Crystal; Space group; Case; Functional; Result; lab value
black P; Cmce; substitutional bromine, substitution level 1/24; HSE06+D3(BJ); "computed widest gap near the Fermi level 0.475 eV; computed gap between filled and empty levels 0.000 eV"; undoped P (orthorhombic layered black phosphorus, Cmce): band gap = 0.3 eV (electrical measurements)
Zr6RuTe2; P31m; -; MS-PBEl; density of states within about 0.4 eV of the Fermi level 0.776 states/eV per atom; -
YScN2; C2/m; oxygen-for-nitrogen substitution (next to 5 Sc and 1 Y), substitution level 1/16; DFT (PBEsol); computed gap between filled and empty levels 0.000 eV; -
Sc3Pd2NiSn3; P31m; -; r2SCAN meta-GGA; "lattice constant a 7.407 Å; lattice constant c 3.541 Å"; -